Calculated properties

Crystal	Symmetry	System	Theory	Remark	Result	expt.
BaSbO3	R3, rhombohedral	-	r2SCAN	-	calculated minimum vertical band gap 2.984 eV	BaSbO3 (breathing-distorted cubic perovskite, Fm-3m): smallest direct gap = 2.54 eV (powder, 300 K, diffuse reflectance spectroscopy)
Cu2InAlSe2S2	P1	-	LDA	doubtful: it includes the strain energy of another functional's geometry	E_mix (ref. Cu2InAlS4 and Cu2InAlSe4, both I-4) 2.852 meV/atom	-
Ge2ZrTiO8	Imm2, orthorhombic	on the lattice of Hf2ZrTiO8	HSE06	-	calculated band gap Eg 2.70 eV	-
Ti3Mo3AgCu	R3, rhombohedral	-	PBEsol	-	compression modulus 183 GPa	-
Al2IBr	C2/m	-	optPBE-vdW	-	me* 0.54 m₀	-
Hf2ZnN	Cmcm	-	r2SCAN	without LO-TO splitting	highest phonon wavenumber at q = 0 (without LO–TO splitting) 563 1/cm	-
Au3PO4	P-3m1	-	LDA	doubtful: it includes the strain energy of another functional's geometry	formation energy -0.92 eV/atom	-
wurtzite BeO	P63mc	-	MACE-MPA-0 (machine-learned potential)	-	atomic volume 7.1 Å^3/atom	volume = 6.90 Å³/atom (diffraction)
Ag2SrSnCl6	R3, rhombohedral	-	r2SCAN+SOC	-	calculated band gap Eg 3.36 eV	-
AgCuZnGeTe4	I-4, tetragonal	-0.75% biaxial strain in the (001) plane	r2SCAN+SOC	-	electronic DOS in a window of about ±0.2 eV centered on the Fermi energy 0.063 states/eV per atom	-
MgVN2	R-3m, rhombohedral	-	r2SCAN+D3(BJ)-ATM	-	formation energy -1.20 eV/atom	-
Zn2Cd3S2Te3	Imm2, orthorhombic	-	HSE06	-	mass density 5.320 g/cm³; mean nearest-neighbour (NN) spacing 2.538 Å; unit-cell parameter a 4.329 Å; lattice constant b 21.50 Å; c lattice constant 6.139 Å; average distance between Cd and its 4 nearest neighbours 2.700 Å	-